DFT results

[DFT-PBEsol] fluorite-type platinum dialuminide (Fm-3m, no. 225), silicon dopant on an aluminum site, substitution level 1/16: density of states N(E) averaged over approximately E_F ± 0.4 eV = 0.381 states/eV per atom
[DFT-PBEsol] orthorhombic CoPt (001) surface (Pmma, no. 51), slab thickness = 4.6 Å: density of states N(E) averaged over approximately E_F ± 0.2 eV = 1.195 states/eV per atom, spin polarization near E_F = -68.62 %, highest spin magnetic moment among all atomic sites = 2.041 Bohr magnetons
[DFT-PBE] aluminium antimonide (110) surface, slab thickness = 6.6 Å: average distance from each atom to its closest neighbor = 2.692 Å, z_max − z_min of the slab's atomic positions = 4.922 Å, minimum nearest-neighbour distance = 2.681 Å
[DFT (LDA)] orthorhombic CoCuSi2 (100) surface (Pmn2_1, no. 31), slab thickness = 5.1 Å: WF = 4.70 eV
[DFT-PBE] trigonal HgTiN2 (P3m1, no. 156): a = 3.430 Å, c = 5.770 Å, mass density = 7.810 g/cm³, average distance from each atom to its closest neighbor = 1.974 Å, minimum nearest-neighbour distance = 1.783 Å
[PBE0] vacancy-ordered double perovskite cesium hexaiodostannate(IV), neutral cesium vacancy, 36-atom host supercell: theoretical widest DOS gap near the Fermi level E_F = 0.870 eV, theoretical gap between the highest occupied and lowest unoccupied levels = 0.492 eV, highest spin magnetic moment among all atomic sites = 0.031 Bohr magnetons
[DFT (r2SCAN)] CuPt-ordered In0.5Ga0.5As (11-20) surface, slab thickness = 6.3 Å: electron affinity (EA) = 4.53 eV
[DFT (r2SCAN)] orthorhombic Ca3Au (Pnma, no. 62): a = 7.768 Å, cell length b = 10.02 Å, c = 6.803 Å, mass density = 3.979 g/cm³, average distance from each atom to its closest neighbor = 3.004 Å, minimum nearest-neighbour distance = 2.959 Å [experiment: a = 7.795, b = 10, c = 6.78 Å (diffraction, on the paper's own axes)]
[DFT-PBEsol] HfTiGeSi3, (100) film, about 9 Å thick (on the ordered crystal's own axes), with Pt for the outermost Ge: theoretical bandgap = 0.00 eV
[DFT-PBEsol] trigonal germanium (P-3m1, no. 164), neutral lattice vacancy, 36-atom supercell at +1.5% (0001) epitaxial strain: M_tot per cell = 0.005 Bohr magnetons, highest spin magnetic moment among all atomic sites = 0.000 Bohr magnetons
[DFT-PBE] VW2Ge2Si4 (Fmmm), (010) surface, 12.0 Å film: average distance from each atom to its closest neighbor = 2.574 Å, z_max − z_min of the slab's atomic positions = 11.08 Å, minimum nearest-neighbour distance = 2.473 Å
[DFT-PBEsol] Rb3KH2F2 (I4/mmm), neutral H vacancy, 32-atom cell, from the pure elements: energy of formation = 1.07 eV
[DFT-PBE] tetragonal ZnBi2O6 (001) surface (P4_2/mnm, no. 136), slab thickness = 19.9 Å: WF = 6.75 eV
[MACE-MPA-0 (machine-learned potential)] VSnH (P-6m2) (remark: doubtful: it relaxed to a cell whose proportions differ from the given one's by over 8%): formation energy from the elements = -0.05 eV atom⁻¹
[DFT-PBEsol] NiSi3P4 (Fmm2), Ga substituting for Si (site 2 of 2), under +0.75% of biaxial strain in the (110) plane, 1 in 12: theoretical gap between the highest occupied and lowest unoccupied levels = 0.000 eV
[DFT-PBE] alpha-elemental tin (110) surface (Fd-3m, no. 227), 11.8-Å-thick slab passivated with hydrogen: electron affinity (EA) = 3.97 eV
[PBE+D3(BJ)] monoclinic TiPt3SSe7 (Pm, no. 6), neutral platinum vacancy (next to 2 S and 4 Se), supercell size: 24 atoms, reference: pure elements: energy of formation = 3.02 eV
[DFT-PBEsol] triclinic Cs2Li2SiO4 (P-1, no. 2) (remark: doubtful: it includes the strain energy of another functional's geometry): formation energy from the elements = -2.25 eV atom⁻¹
[DFT-PBEsol] trigonal MgMnTe2 (P3m1, no. 156), neutral manganese on the magnesium site (site 3 of 3), 36-atom host supercell: M_tot per cell = 50 Bohr magnetons, highest spin magnetic moment among all atomic sites = 4.322 Bohr magnetons
[PET-OMAD-S (machine-learned potential)] cubic Mg2AgLa (Fm-3m, no. 225): G_VRH = 6.98 GPa, VRH Young's modulus = 19.85 GPa, C11 = 50.23 GPa, C12 = 39.21 GPa, C44 = 8.17 GPa, highest Gamma-point phonon wavenumber of the calculated cell = 215.4 cm⁻¹
[SCAN] aluminium oxide, (0001) slab, ~9 Å thick, outermost Al replaced by In: electron affinity (EA) = 2.28 eV
[DFT-PBEsol] α-quartz silicon dioxide (0001) surface, slab thickness = 7.3 Å: electron affinity (EA) = 4.91 eV [experiment: SiO2 (amorphous): electron affinity = 0.9 eV (300 K, approximate)]
[DFT-PBEsol] tetragonal ordered Sn0.25Si0.75 (P-4m2, no. 115), arsenic dopant on a tin site, substitution level 1/8: ΔE_sub = 0.13 eV
[HSE06@PBE] rhombohedral ordered Mg0.5Cd0.5Te (11-20) surface (R3m, no. 160), slab thickness = 9.3 Å: theoretical minimum direct band gap = 2.522 eV
[WC] trigonal NbMoCN (P3m1, no. 156), oxygen dopant on a carbon site, 11.1% O substitution: density of states N(E) averaged over approximately E_F ± 0.4 eV = 0.366 states/eV per atom
[DFT-PBE] KYC4 (C2/m), (010) surface, 5.8 Å film: surface energy γ = 0.68 J/m²
[DFT (LDA)] tetragonal ScSi2NbO8 (I-4m2, no. 119): volume = 10.1 Å3/atom
[SevenNet-l3i5 (machine-learned potential)] rhombohedral yttrium monoaluminate (R-3c, no. 167): formation energy from the elements = -3.28 eV atom⁻¹ [experiment: YAlO3 (perovskite, Pnma): formation enthalpy = -1813.4 kJ/mol (298 K)]
[DFT-PBEsol] rhombohedral MgZn2O3 (R3, no. 146), neutral magnesium vacancy (site 1 of 2), 24-atom host supercell (remark: doubtful: the moment doesn't fit the electron count, so bands are partly filled on this k-mesh): M_tot per cell = 1.79 Bohr magnetons, highest spin magnetic moment among all atomic sites = 0.302 Bohr magnetons
[r2SCAN+rVV10] CoMoS2Se2 (Cm), sheet, 1 layer: density of states N(E) averaged over approximately E_F ± 0.2 eV = 0.366 states/eV per atom, spin polarization near E_F = 99.18 %, highest spin magnetic moment among all atomic sites = 1.140 Bohr magnetons
[r2SCAN+D4] rhombohedral LiAgBi2O6 (R3, no. 146): density of states N(E) averaged over approximately E_F ± 0.4 eV = 0.410 states/eV per atom
[DFT (LDA)] InAl2BSb4 (R3m), (11-20) surface, 8.4 Å film: surface energy γ = 0.48 J/m²